First-principles data

Experiment gives CuI (F-43m) a band gap of 3.1 eV (γ, direct). MS2 predicts that marshite (CuI) has a calculated widest DOS gap near the Fermi level EF of 1.416 eV and a calculated electronic gap between occupied and empty levels of 1.416 eV.
Experiment gives undoped BAs (zincblende, F-43m) a band gap of 1.82 eV. HSE06@PBE predicts that a P-on-As substitution (P_As) in cubic BAs (F-43m) (1 in 27) has a calculated widest DOS gap near the Fermi level EF of 1.830 eV and a calculated electronic gap between occupied and empty levels of 1.830 eV.
DFT-HSE06 predicts that a Zn-on-Ga substitution (Zn_Ga) (site 2 of 2) in ScInGa2O6 (R3) (25% Zn) has a calculated widest DOS gap near the Fermi level EF of 3.960 eV, a calculated electronic gap between occupied and empty levels of 0.000 eV, a cell spin magnetic moment of 1 Bohr magnetons and a largest local magnetic moment (spin contribution) of 0.132 Bohr magnetons.
RPBE gives GaAl5As6 (Pmm2) a calculated widest DOS gap near the Fermi level EF of 1.569 eV and a calculated electronic gap between occupied and empty levels of 1.569 eV.
rev-vdW-DF2 gives a Bi-on-Si substitution (Bi_Si) (site 5 of 5) in ordered Ge0.5Si2.5N4 (Pm) (1 in 15) a calculated widest DOS gap near the Fermi level EF of 1.788 eV and a calculated electronic gap between occupied and empty levels of 0.119 eV.
As measured, In0.5Ga0.5Sb (alloy, F-43m) has a band gap of 0.43 eV. r2SCANh gives ordered In0.5Ga0.5Sb (P1) a calculated widest DOS gap near the Fermi level EF of 0.743 eV and a calculated electronic gap between occupied and empty levels of 0.743 eV.
Measurements on undoped RbH (Fm-3m) find a band gap of 4.91 eV (powder, optical transmission). HSE06@PBE gives a neutral H monovacancy (V_H) in rock salt RbH (32-atom cell) a calculated widest DOS gap near the Fermi level EF of 2.592 eV, a calculated electronic gap between occupied and empty levels of 0.967 eV, a cell spin magnetic moment of 1 Bohr magnetons and a largest local magnetic moment (spin contribution) of 0.014 Bohr magnetons.
Measurements on Se0.5Te0.5 (alloy, P3121) find an optical gap of 0.75 eV (approximate, nominal composition, optical absorption). DFT-PBE gives TeSe (C2) a calculated widest DOS gap near the Fermi level EF of 0.503 eV and a calculated electronic gap between occupied and empty levels of 0.503 eV.
When undoped HfO2 (monoclinic, P21/c) is measured, the band gap is 6.0 eV (approximate). DFT-PBEsol gives a neutral O monovacancy (V_O) (4-fold site) in m-HfO2 (24-atom cell) a calculated widest DOS gap near the Fermi level EF of 2.189 eV and a calculated electronic gap between occupied and empty levels of 1.297 eV.
In experiments on CuGaSSe (I-42d), the band gap is 2.08 eV (experimental value quoted from Samanta). DFT-PBE predicts that CuGaSSe (I212121) has a calculated widest DOS gap near the Fermi level EF of 0.335 eV and a calculated electronic gap between occupied and empty levels of 0.335 eV.
AM05 gives ThHf2O6 (P-31m) a calculated widest DOS gap near the Fermi level EF of 4.541 eV and a calculated electronic gap between occupied and empty levels of 4.541 eV.
Measurements on undoped SiO2 (amorphous, fused silica) find a band gap of 8.9 eV. PBEsol+D3(BJ) predicts that a neutral O monovacancy (V_O) (site 1 of 2) in SiO2 (P6322) (36-atom cell) has a calculated widest DOS gap near the Fermi level EF of 5.922 eV and a calculated electronic gap between occupied and empty levels of 5.922 eV.
PBE+D3(BJ) predicts that MgZn5O6 (P31m) has a calculated widest DOS gap near the Fermi level EF of 1.134 eV and a calculated electronic gap between occupied and empty levels of 1.134 eV.
RPBE gives a neutral As monovacancy (V_As) in a sheet of TiAsCl (36-atom cell) a calculated widest DOS gap near the Fermi level EF of 0.310 eV and a calculated electronic gap between occupied and empty levels of 0.000 eV.
PBE0 predicts that a neutral O monovacancy (V_O) in tetragonal BeSO4 (30-atom cell) has a calculated widest DOS gap near the Fermi level EF of 8.016 eV and a calculated electronic gap between occupied and empty levels of 8.016 eV.
In experiments on undoped ZnO (zinc blende, F-43m), the band gap is 3.27 eV. DFT (LDA) predicts that an Au-on-Zn substitution (Au_Zn) in zinc blende ZnO (1 in 16) (remark: doubtful: the moment doesn't fit the electron count, so bands are partly filled on this k-mesh) has a calculated widest DOS gap near the Fermi level EF of 0.545 eV and a calculated electronic gap between occupied and empty levels of 0.000 eV.
When In0.5Al0.5N (alloy, wurtzite, P63mc) is measured, the optical gap is 2.56 eV (film, sputtered on sapphire, degenerate n-type 10^20-10^21 cm-3, Burstein-Moss shifted). DFT-PBEsol gives ordered In0.5Al0.5N (P3m1) a calculated widest DOS gap near the Fermi level EF of 0.932 eV and a calculated electronic gap between occupied and empty levels of 0.932 eV.
DFT-PBE predicts that Ga2AlAs3 (Imm2) (under +0.75% of biaxial strain in the (001) plane) has a calculated widest DOS gap near the Fermi level EF of 0.809 eV and a calculated electronic gap between occupied and empty levels of 0.809 eV.
When Si (P63/mmc) is measured, the band gap is 1.2 eV (4-layer polytype, optical transmission). WC predicts that 2H-Si has a calculated widest DOS gap near the Fermi level EF of 0.309 eV and a calculated electronic gap between occupied and empty levels of 0.309 eV.
PBE0@PBE predicts that neutral interstitial Sn (Sn_i) in Hf2ZrSnO8 (Fmm2) (24-atom cell) has a calculated widest DOS gap near the Fermi level EF of 2.273 eV and a calculated electronic gap between occupied and empty levels of 2.273 eV.
DFT (LDA) predicts that Sc4In3N7 (C2/m) has a calculated widest DOS gap near the Fermi level EF of 1.304 eV and a calculated electronic gap between occupied and empty levels of 1.304 eV.
When GaAlO3 (alloy, R-3c) is measured, the band gap is 6.45 eV (film, XPS energy-loss onset). DFT-PBEsol gives Cd substituting for Ga in GaAlO3 (R3c) (1 in 8) a calculated widest DOS gap near the Fermi level EF of 3.342 eV and a calculated electronic gap between occupied and empty levels of 0.000 eV.
Experimentally, KTa0.5Nb0.5O3 (alloy) has a band gap of 3.6 eV. DFT-HSE06 predicts that K2TaNbO6 (P4/mmm) has a calculated widest DOS gap near the Fermi level EF of 2.808 eV and a calculated electronic gap between occupied and empty levels of 2.808 eV.
Experiment gives W0.75Mo0.25S2 (alloy, P63/mmc) a band gap of 2.27 eV (1 layer, 300 K, scanning tunnelling spectroscopy). rVV10 predicts that a P-on-S substitution (P_S) (site 1 of 4) in ordered W0.75Mo0.25S2 (P-6m2) (1 in 24) has a calculated widest DOS gap near the Fermi level EF of 0.326 eV and a calculated electronic gap between occupied and empty levels of 0.000 eV.